Computed values

With BEEF-vdW, we obtain for Hf2NbGe2 (#127) a density of electronic states g(E) within roughly 0.2 eV on either side of the Fermi level of 0.442 states/eV per atom.

With DFT-PBEsol, we obtain for cubic BaFeO3 (Pm-3m) (+2.4% uniaxial strain along [001], other dimensions held) a net magnetization of 0.71 μB per atom. As measured, unstrained BaFeO3 (cubic perovskite, Pm-3m) has a saturation moment per atom of 0.7 μB (powder, in a saturating field, magnetisation).

With DFT (r2SCAN), we obtain for RaCr2Bi2 (I4/mmm) (-1% biaxial strain in the (110) plane) a density of electronic states g(E) within roughly 0.2 eV on either side of the Fermi level of 0.476 states/eV per atom, a largest single-site spin moment (m_max) of 3.980 Bohr magnetons, a strain energy of 1.219 meV atom⁻¹ and an average in-plane stress (tensile positive) of -0.597 GPa.

With DFT (r2SCAN), we obtain for HgMg3S3Te (#156) a CBM effective mass of 0.20 m_e.